First-principles data

GGA-PBEsol run on Mn2SnPb3 (Fmm2) finished: density of states within about 0.4 eV of the Fermi level = 0.735 states/eV per atom, spin polarisation near the Fermi level = -21.41 %, largest spin moment on one atom = 2.919 μB, energy of mixing from MnSn2 and MnPb2 in the I4/mcm structure = 22.27 meV/atom
HSE06 run on CaAg2In5 (Immm, No. 71), substitutional lithium on the silver site (Li(Ag)), 1 of 6 replaced finished: density of states within about 0.4 eV of the Fermi level = 0.277 states/eV per atom
mBEEF run on CuGa2Te4 (P-42m) finished: density of states within about 0.4 eV of the Fermi level = 0.460 states/eV per atom
GGA-PBEsol run on Ca3Pt2Ge3 (P21/m, No. 11) finished: density of states within about 0.4 eV of the Fermi level = 0.498 states/eV per atom
HSE06 run on MgRh2In (Fm-3m, No. 225) finished: density of states within about 0.4 eV of the Fermi level = 0.265 states/eV per atom
r2SCAN+SOC run on LaAgIn5 (P4/mmm) finished: density of states within about 0.4 eV of the Fermi level = 0.423 states/eV per atom
HSE06 run on RhNiCu6 (P4/mmm) finished: density of states within about 0.4 eV of the Fermi level = 0.392 states/eV per atom
GGA-PBEsol run on Ta9Nb2 (C2/m, No. 12) finished: density of states within about 0.4 eV of the Fermi level = 1.329 states/eV per atom, shear modulus (Hill average) = 67.17 GPa, Young's modulus (Hill average) = 181.5 GPa, Poisson's ratio (Hill average) = 0.351, longitudinal speed of sound in a polycrystal = 4.343 km/s, transverse speed of sound in a polycrystal = 2.080 km/s
GGA-PBEsol run on Pt2Sn3 (P63/mmc, No. 194), substitutional vanadium on the tin site (6-fold site), x_V = 5.56% finished: density of states within about 0.4 eV of the Fermi level = 0.395 states/eV per atom, spin polarisation near the Fermi level = 14.86 %, net spin moment of the cell = 2.05 μB, largest spin moment on one atom = 2.138 μB
AM05 run on MgYAu4Al2 (R-3m, No. 166), neutral gold vacancy (V(Au)) (14-fold site), simulation box of 32 atoms finished: density of states within about 0.4 eV of the Fermi level = 0.382 states/eV per atom
r2SCAN+SOC run on Hf6BGe2 (P31m, No. 157), neutral hafnium vacancy (V(Hf)) (11-fold site), simulation box of 27 atoms finished: density of states within about 0.4 eV of the Fermi level = 0.676 states/eV per atom
HSE12s run on Nb6MoSn (Pm-3, No. 200), neutral niobium antisite on the molybdenum site (Nb(Mo)), simulation box of 32 atoms finished: density of states within about 0.4 eV of the Fermi level = 0.600 states/eV per atom
r²SCAN run on manganese aluminum boride MAB phase (Cmmm, No. 65) finished: density of states within about 0.4 eV of the Fermi level = 0.390 states/eV per atom, spin polarisation near the Fermi level = 45.18 %, largest spin moment on one atom = 0.535 μB [experiment: ordered moment 0.71 μB (for Mn, at 1.6 K, by neutron diffraction)]
GGA-PBEsol run on Y2MnNi4P3 (P-4m2, No. 115) finished: density of states within about 0.4 eV of the Fermi level = 0.626 states/eV per atom, spin polarisation near the Fermi level = 7.05 %, largest spin moment on one atom = 2.869 μB
r²SCAN run on gamma-CuTi-type TiAg, substitutional nickel on the silver site (Ni(Ag)), x_Ni = 6.25% finished: density of states within about 0.4 eV of the Fermi level = 0.500 states/eV per atom
HISS run on TaNiSi (Pnma) finished: density of states within about 0.4 eV of the Fermi level = 0.344 states/eV per atom
r²SCAN run on CaAu2Ge2 (I4/mmm), neutral Ca-on-Au antisite, 25-atom cell finished: density of states within about 0.4 eV of the Fermi level = 0.284 states/eV per atom
GGA-PBEsol run on ordered Hf0.5Zr1.5C (P-3m1, No. 164), substitutional tantalum on the hafnium site (Ta(Hf)), x_Ta = 25% finished: density of states within about 0.4 eV of the Fermi level = 0.802 states/eV per atom
PBEsol+U+SOC run on Ti2InN MAX phase finished: density of states within about 0.4 eV of the Fermi level = 0.524 states/eV per atom
LDA run on Zr5C3N2 (R-3m, No. 166) finished: density of states within about 0.4 eV of the Fermi level = 0.235 states/eV per atom
rev-vdW-DF2 run on Sc2TiN3 (I4/mmm), P substituting for N (next to 5 Sc and 1 Ti), 1 in 15 finished: density of states within about 0.4 eV of the Fermi level = 0.247 states/eV per atom
GGA-PBEsol run on Y5Ag2In (I4/mcm, No. 140), substitutional magnesium on the indium site (Mg(In)), 1 of 4 replaced finished: density of states within about 0.4 eV of the Fermi level = 1.237 states/eV per atom
HSE06 run on VW (Pm-3m, No. 221), substitutional titanium on the vanadium site (Ti(V)), 1 of 16 replaced finished: density of states within about 0.4 eV of the Fermi level = 0.773 states/eV per atom
r2SCAN+rVV10 run on Pt4NiPd3Au4Ga4 (I4mm, No. 107) finished: density of states within about 0.4 eV of the Fermi level = 0.285 states/eV per atom